Simulation summary

When 1T-hafnium disulfide (+2% biaxial strain parallel to (0001)) is calculated with PBE+D3(BJ), the volume per atom is 22.2 A^3/atom. We ran DFT-r2SCAN on BaAlBO3F2 (P-62c) (uniaxially strained by +1.5% along [0001]) and found that its strain-induced change in total energy is 0.474 meV atom⁻¹ and its uniaxial stress (tension positive) is 1.239 GPa. When MnS (manganese sulfide) (P63/mmc) is calculated with PET-OMat-S (machine-learned potential), the bulk modulus K is 43 GPa. In the lab, MnS (Fm-3m) shows a bulk modulus of 72 GPa. When In3AlP2Sb2 (R3m) (-0.5% uniaxial strain along [11-20]) is calculated with SevenNet-l3i5+D3(BJ) (machine-learned potential), the volume per atom is 28.4 A^3/atom. When AuInO2 (P63/mmc) (+1.2% uniaxial strain along [11-20]) is calculated with DFT-PBEsol (remark: doubtful), the DOS within ~0.2 eV of E_F is 0.063 states/eV per atom. We ran DFT-PBEsol on HfZr3S8 (P-43m) and found that its average electron effective mass is 0.36 m₀. We ran HSE03 on GdFeO3-type YVO3 and found that its largest atomic spin magnetic moment is 1.535 μB. Experiment gives YVO3 (Pnma) an ordered moment of 1.6 μB (distorted perovskite, below 71 K, for V, neutron scattering). When Ba4ZrTiSn2O12 (I4/mmm) (+2% biaxial strain in (100), no Poisson relaxation) is calculated with DFT-PBEsol, the average electron effective mass is 0.29 m₀. When BaSrZr2O6 (P4/mmm) (+2.25% shear strain between [100] and [001]) is calculated with DFT-PBEsol (remark: doubtful), the directionally averaged hole effective mass (harmonic mean) is 1.227 m₀. When FeSi-type ruthenium monosilicide is calculated with DFT-PBE, the Voigt–Reuss–Hill shear modulus is 100.6 GPa, the Young's modulus E in the Hill approximation is 259.9 GPa, the elastic constant C44 is 135.3 GPa, the transverse elastic wave velocity in the polycrystal is 3.529 km/s and the Debye temperature from elastic wave velocities is 495.1 K. When PbSnSeTe (R3m) (-1.2% biaxial strain parallel to (0001)) is calculated with DFT-PBEsol, the strain-induced change in total energy is 1.933 meV atom⁻¹ and the average in-plane stress (tensile positive) is -0.876 GPa. When rutile vanadium dioxide (P42/mnm) (-1% biaxial strain parallel to (001)) is calculated with DFT-PBEsol, the DOS within ~0.2 eV of E_F is 0.498 states/eV per atom, the spin polarisation of the electronic states near the Fermi level is 87.63 %, the largest atomic spin magnetic moment is 1.023 μB, the strain-induced change in total energy is 2.921 meV atom⁻¹ and the average in-plane stress (tensile positive) is -4.620 GPa. When hexagonal lanthanum oxide (-2% biaxial strain parallel to (0001)) is calculated with GW (G₀W₀@PBE) (remark: doubtful: the step to a band edge, which was taken from another method's bands, may not hold here), the calculated E_g (direct) is 5.334 eV. Measurements on La2O3 (C-form, Ia-3) find an optical gap of 5.6 eV (film, onset of strong absorption, UV absorption edge). We ran WC on Fe5MnO8 (F-43m) and found that its DOS within ~0.4 eV of E_F is 0.391 states/eV per atom, its spin polarisation of the electronic states near the Fermi level is -82.01 % and its largest atomic spin magnetic moment is 3.520 μB. When SnSiO4 (Cmmm) (+1.6% biaxial strain in the (100) plane, other dimensions held) is calculated with DFT-PBE, the frequency of the lowest Γ-point optical mode (negative values denote imaginary frequencies) is 153.6 1/cm and the one-third of the trace of the high-frequency dielectric tensor is 4.333. When W2V2SeTe7 (P3m1) (at the lattice parameters of W2Mo2SeTe7) is calculated with rev-vdW-DF2, the avg. NN distance r_NN is 2.686 Å and the average of the 6 shortest interatomic distances from the V site is 2.689 Å.